Calculated properties

Q: What does r²SCAN+rVV10 give for the platinum arsenide PtAs2 (P-3m1, No. 164)?
A: The density of states within about 0.4 eV of the Fermi level is 0.403 states/eV per atom.

Q: What does DFT (r2SCAN) give for the (110) surface of zinc-blende GaAs (F-43m) (4.0 Å film)?
A: The ionization potential is 5.45 eV.
Experiment gives it an ionisation energy of 5.4 eV (single crystal, (110) face, cleaved surface, photoelectric yield spectra).

Task: estimate the DFT (r2SCAN) result for a sheet of BiSbOS2 (remark: doubtful).
Answer: ionization potential 5.01 eV

Task: estimate the DFT-PBE result for a (11-20)-oriented slab of In2SbBi (approximately 7 Å thick, {110} in cubic notation, with phosphorus replacing the outermost bismuth).
Answer: mean distance to the nearest neighbour 2.748 Å, height between the outermost atoms 5.149 Å and distance from a replaced site to the nearest atom of the rest of the film 2.619 Å

Task: estimate the DFT-PBE result for β-brass (CuZn) (Pm-3m, No. 221).
Answer: density of states within about 0.4 eV of the Fermi level 0.251 states/eV per atom, Drude plasma energy (mean over directions) 9.607 eV and resistivity times mean free path, ρλ (mean over directions) 7.233 10⁻¹⁶ Ω m²

Task: estimate the PET-MAD-S 1.6 (machine-learned potential) result for CdZnAsI (R3m, No. 160).
Answer: formation energy -0.37 eV/atom

Task: estimate the LAK result for a neutral Cu vacancy (8-fold site) in Ag2Cu2Al (I4mm) (25-atom cell, from the pure elements) (remark: doubtful: it includes the strain energy of another functional's geometry).
Answer: formation energy 0.07 eV

Q: What does PET-MAD-S 1.6+D3(BJ) (machine-learned potential) give for InSbSeTe2 (R3m)?
A: The bulk modulus is 30 GPa.

Q: What does HSE06@PBE give for θ-Al2O3(100) (17.4 Å thin film)?
A: The electron affinity is 2.17 eV.
Experimentally, Al2O3 (amorphous) has an electron affinity of 3 eV.

Task: estimate the DFT-PBEsol result for ordered Ga0.8Al0.2P0.2As0.8(100) (Imm2, No. 44) (6.0 Å thin film).
Answer: surface energy 0.80 J/m2

Task: estimate the DFT (LDA) result for AgInTe2 (I-42d) (remark: doubtful: the gap is so narrow that the bands may be crossed or inverted).
Answer: calculated band gap 0.09 eV
When it is measured, the band gap is 0.96 eV.

Task: estimate the DFT-PBEsol result for the (110) surface of Fe3Co2Ni (P4/mmm) (6.0 Å film).
Answer: work function 4.96 eV

Task: estimate the HSEsol result for a two-dimensional crystal of lead tin bromide PbSnBr6 (R3, No. 146) (number of layers: 1) (remark: doubtful).
Answer: ionization potential 7.73 eV

Q: What does DFT-PBEsol give for zirconium incorporated on the hafnium sublattice (ZrHf) in Hf2CN (P-3m1, No. 164) (substitution level 1/18)?
A: The density of states within about 0.4 eV of the Fermi level is 0.297 states/eV per atom.

Q: What does DFT-PBEsol give for the (001) surface of CoNiSi4 (C2/m) (12.9 Å film)?
A: The surface energy is 2.04 J/m2.

Q: What does DFT (r2SCAN) give for neutral antisite tantalum on the niobium sublattice (TaNb) (next to 6 N) in TaNb2CN2 (P3m1, No. 156) (supercell of 24 atoms)?
A: The density of states within about 0.4 eV of the Fermi level is 0.378 states/eV per atom.

Q: What does PBE+D3 give for Zn3S2Se(010) (Cc, No. 9) (5.7 Å thin film) (remark: doubtful: it includes the strain energy of another functional's geometry)?
A: The surface energy is 0.76 J/m2.

Task: estimate the DFT-PBEsol result for a (11-20)-oriented slab of barium silicide BaSi2 (ca. 10 Å thick, outermost barium exchanged for calcium).
Answer: work function 3.96 eV

Task: estimate the DFT-PBE result for MgCd4Te5 (Imm2).
Answer: lattice constant a 4.676 Å, lattice constant b 23.34 Å, lattice constant c 6.597 Å, density 5.128 g/cm³, mean distance to the nearest neighbour 2.849 Å and shortest distance between two atoms 2.821 Å

Q: What does PBE+D3(BJ) give for a (110)-oriented slab of GaBi intermetallic (~11 Å thick) (remark: doubtful)?
A: The density of states within about 0.2 eV of the Fermi level is 0.040 states/eV per atom.

Q: What does HSE06+D3(BJ)-ATM give for a sheet of W3Te5Se (remark: doubtful)?
A: The electron affinity is 3.19 eV.

Q: What does r²SCAN+D3(BJ) give for a neutral Sb vacancy in paraelectric SbSI (Pnma) (24-atom cell)?
A: The calculated widest gap near the Fermi level is 1.127 eV and the calculated gap between filled and empty levels is 0.000 eV.
As measured, undoped SbSI (paraelectric orthorhombic Pnma) has a band gap of 1.89 eV (single crystal, 300 K, optical absorption spectroscopy).

Task: estimate the LAK result for TiSiO4 (Cmmm) (remark: doubtful: it includes the strain energy of another functional's geometry).
Answer: formation energy -3.05 eV/atom

Q: What does DFT-PBEsol give for Ge2BiSbTe5 (Cm, No. 8)?
A: The density is 6.750 g/cm³, the mean distance to the nearest neighbour is 2.851 Å, the lattice constant a is 13.44 Å, the lattice constant b is 6.040 Å, the lattice constant c is 9.468 Å and the β of the conventional cell is 134.5 °.

Q: What does DFT-PBE give for a (001)-oriented slab of NiAl intermetallic (film thickness ~10 Å, plane indexed on the ordered lattice, Ge replacing the outermost Al atoms)?
A: The mean distance to the nearest neighbour is 2.459 Å, the height between the outermost atoms is 8.552 Å and the distance from a replaced site to the nearest atom of the rest of the film is 2.475 Å.

Q: What does DFT-PBEsol give for zinc-blende InAs (F-43m) (remark: doubtful: the k-mesh, or the interpolation on it, may be too coarse)?
A: The shear modulus (Hill average) is 18.69 GPa, the Young's modulus (Hill average) is 50.43 GPa, the elastic constant C11 is 73.80 GPa, the elastic constant C12 is 46.80 GPa, the elastic constant C44 is 23.23 GPa and the Poisson's ratio (Hill average) is 0.349.
As measured, InAs (F-43m) has a shear modulus of 31.4 GPa (zincblende, isotropic polycrystal average), a Young's modulus of 74 GPa, a C11 of 83.29 GPa (zincblende, 298 K, n-type, ultrasound), a C12 of 45.26 GPa, a C44 of 40 GPa (zincblende, 298 K) and a Poisson's ratio of 0.3.

Q: What does r²SCAN+D3(BJ) give for neutral antisite tin on the selenium sublattice (SnSe) in Sn2GeSe6 (P-31m, No. 162) (27-atom cell, chemical potentials of the pure elements) (remark: doubtful)?
A: The formation energy is 0.70 eV.

Q: What does DFT (LDA) give for the (10-10) face of lithium calcium phosphide LiCaP (P-62m, No. 189) (6.0 Å thin film)?
A: The electron affinity is 2.59 eV.

Task: estimate the HSE06@PBE result for a neutral N vacancy (site 2 of 2) in BN (P-6m2) (36-atom cell).
Answer: calculated widest gap near the Fermi level 3.453 eV, calculated gap between filled and empty levels 0.791 eV, net spin moment of the cell 0.988 μB and largest spin moment on one atom 0.042 μB
Measurements on undoped BN (P-6m2) find an optical gap of 6.04 eV (deep-UV cryogenic micro-photoluminescence of the exciton).

Q: What does DFT-PBEsol give for the hafnium tungsten oxide HfW3O8 (P1, No. 1)?
A: The density of states within about 0.4 eV of the Fermi level is 0.404 states/eV per atom.

Task: estimate the DFT (r2SCAN) result for a (110) film of PdSn4 (about 8 Å thick).
Answer: work function 4.28 eV

Q: What does RPBE+D3 give for neutral antisite copper on the indium sublattice (CuIn) (site 2 of 2) in lithium copper indium selenide LiCuIn2Se4 (I-4, No. 82) (32-atom cell, chemical potentials of the pure elements) (remark: doubtful: it includes the strain energy of another functional's geometry)?
A: The formation energy is 2.06 eV.